Simulation summary

G0W0 from HSE06 gives NaCl-type potassium iodide (structure relaxed with r2SCAN+rVV10) a theoretical band gap of 6.76 eV. In experiments on KI (Fm-3m), the band gap is 6.0 eV (rocksalt).
r²SCANh predicts that barium nickel fluoride (Cmc2₁) has a theoretical band gap of 5.24 eV.
LC-ωPBE predicts that CsYTe₃O₈ (R-3) (r2SCAN-optimized structure) has a theoretical band gap of 9.79 eV.
BLYP gives aluminum iodide (P2₁/c) (remark: it relaxed far from the starting structure) a theoretical band gap of 3.18 eV.
HSE06+D3 predicts that green phase Er211 (remark: 4f levels left out) has a theoretical band gap of 3.80 eV.
DFT-PBEsol gives double perovskite Cs₂TlAgBr₆ a theoretical band gap of 0.00 eV. In experiments on Cs2TlAgBr6 (Fm-3m), the band gap is 0.95 eV.
G0W0 from HSE06 predicts that defect chalcopyrite mercury thiogallate (r2SCAN-optimized structure) has a theoretical band gap of 3.21 eV. In experiments on it, the band gap is 2.84 eV (300 K, same data interpreted as direct gap, unpolarized, optical measurements).
r²SCAN0 gives CdI2-type cobalt(II) iodide a theoretical band gap of 4.11 eV.
HSE06+D3 predicts that Rb₄Ge(P₂S₆)₂ (C2/c) has a theoretical band gap of 3.15 eV. In the lab, Rb4Ge(P2S6)2 (monoclinic) shows a band gap of 3.0 eV.
DD-r²SCANH with spin-orbit coupling predicts that cotunnite (PbCl2) (Pnma) (on the r2SCAN+rVV10 structure) has a theoretical band gap of 4.86 eV. In the lab, it shows a band gap of 4.86 eV (probably a direct gap, at an unstated temperature, from optical spectra, on microcrystals embedded in NaCl).
HSEsol predicts that Cr2SiO4 (Fddd) has a theoretical band gap of 3.86 eV.
DFT-HSE06 gives zinc-blende gallium nitride a theoretical band gap of 3.00 eV. Experimentally, GaN (F-43m) has a band gap of 3.3 eV (zincblende, 0 K).
G0W0 from PBE gives Ba₃Bi₂TeO₉ (P-3c1) (r2SCAN-optimized structure) a theoretical band gap of 3.41 eV.
HSE06+D3 predicts that silver iodate (Pca2₁) has a theoretical band gap of 3.97 eV. Experiment gives AgIO3 (Pca21) a band gap of 3.4 eV (approximate value).
DFT (LDA) gives Ba₂B₁₀O₁₇ (P-1) a theoretical band gap of 5.75 eV.
CAM-B3LYP predicts that InPS₄ (I-4) (r2SCAN-optimized structure) has a theoretical band gap of 6.28 eV. As measured, it has a band gap of 3.44 eV.